Computed values

compound, space group, system, experiment, method, remark, result
Al3NbO7, Pnma, -, -, DD-r2SCANH, -, calculated minimum vertical band gap 5.365 eV
NaScSn2O6, P4/mmm, -, -, HSEsol, -, calculated minimum vertical band gap 3.989 eV
tetragonal TlRb2Cl5, No. 107, -, -, r2SCAN, -, calculated minimum vertical band gap 2.663 eV
triclinic C10H6N2O4, No. 2, at 4.5 GPa, -, HSE06+D3(BJ), doubtful: the cell isn't fully relaxed, calculated minimum vertical band gap 2.727 eV
HfZrSn2S8, C2/m, +1.2% biaxial strain in the (001) plane, -, HSE06@PBE, -, calculated minimum vertical band gap 1.113 eV
Pb4GeS5, I4, -0.8% biaxial strain in the (001) plane, -, mTASK, -, calculated minimum vertical band gap 1.602 eV
Rb2Au6SnSi, R3m, -, -, TASK, doubtful: the gap is so narrow that the bands may be crossed or inverted, calculated minimum vertical band gap 0.554 eV
orthorhombic Pb5S3Se2, No. 71, -, -, GW (G0W0 from PBE), -, calculated minimum vertical band gap 0.599 eV
trigonal Ti4HfS10, No. 164, -, -, rVV10, doubtful: the gap is so narrow that the bands may be crossed or inverted, calculated minimum vertical band gap 0.419 eV
orthorhombic SiTe, No. 36, "+1.5% uniaxial strain along [001], other dimensions held", -, HSE06, -, calculated minimum vertical band gap 0.889 eV
sphalerite ZnTe, -, +3.6% shear strain between [110] and [001], "unstrained ZnTe (sphalerite, F-43m): band gap 2.2 eV", MS-B86bl, -, calculated minimum vertical band gap 1.221 eV
triclinic Li2RbCsGeO4, No. 2, -, -, HSE06, -, calculated minimum vertical band gap 5.559 eV
Li2SnF6, P-31m, -, -, PBEsol+SOC, -, calculated minimum vertical band gap 5.177 eV
monoclinic C6H14N8NiO2, No. 14, -, -, rVV10, -, calculated minimum vertical band gap 1.260 eV
monoclinic BiBa5PO2, No. 8, -, -, PBEsol+D3(BJ), -, calculated minimum vertical band gap 1.299 eV
Sc2GeO5, C2/c, +1% uniaxial strain along [010], -, HSE06, -, calculated minimum vertical band gap 6.142 eV
orthorhombic SiSe2, No. 72, -, -, HSE06+D3, -, calculated minimum vertical band gap 3.238 eV; hole effective mass (harmonic mean over directions) 1.433 m_0
rhombohedral AgCsF6, No. 148, -, -, LMBJ, -, calculated minimum vertical band gap 3.758 eV
tetragonal MoBaO4, No. 88, at 16 GPa, "MoBaO4 (scheelite, I41/a) at ambient pressure: optical gap 4.3 eV (powder, solid-state synthesis at 900 C, crystallite size 154 nm, UV-Vis absorption)", HSE06, -, calculated minimum vertical band gap 5.662 eV
orthorhombic Sn4S3Se, No. 25, on the lattice of Pb4S3Se, "SnS0.75Se0.25 (alloy, orthorhombic, Pnma): smallest direct gap 1.2 eV (film, UV-Vis transmission)", HSE06, -, calculated minimum vertical band gap 1.241 eV
triclinic Sc2BaS4O12, No. 2, -, -, PBEsol, -, calculated minimum vertical band gap 3.607 eV
rhombohedral In2SeS, No. 160, -, -, HSE06@PBE, -, calculated minimum vertical band gap 1.233 eV
C6H6BIO2, P-1, -, -, r2SCAN, -, calculated minimum vertical band gap 3.704 eV
monoclinic C4Cl6, No. 12, -, -, HSE06+D3, -, calculated minimum vertical band gap 5.966 eV; hole effective mass (harmonic mean over directions) 2.632 m_0
rhombohedral Ti4Te3SeH4I4, No. 160, -, -, r2SCAN+rVV10, -, calculated minimum vertical band gap 1.435 eV
Rb3NbCO8, Cm, -, -, PBEsol, -, calculated minimum vertical band gap 3.593 eV
rhombohedral Cd2Pb3S5, No. 166, -, -, HSE06, -, calculated minimum vertical band gap 1.465 eV
delafossite InCuO2, No. 166, +4.5% shear strain between [1-100] and [11-20], -, optB86b-vdW, -, calculated minimum vertical band gap 0.796 eV
orthorhombic KCsSb3, No. 69, -, -, PBE0, doubtful, calculated minimum vertical band gap 0.874 eV
AgAlTe2, I-42d, -, "band gap 2.27 eV (chalcopyrite, 300 K)", r2SCAN, -, calculated minimum vertical band gap 1.681 eV
MgZnO2, I-42d, +0.75% biaxial strain in the (001) plane, "MgZnO2 (alloy, P63mc): band gap 4.5 eV (film)", PBEsol, -, calculated minimum vertical band gap 1.895 eV
AcCd2BiO6, R3, -2.4% biaxial strain in the (0001) plane, -, PBEsol, -, calculated minimum vertical band gap 0.860 eV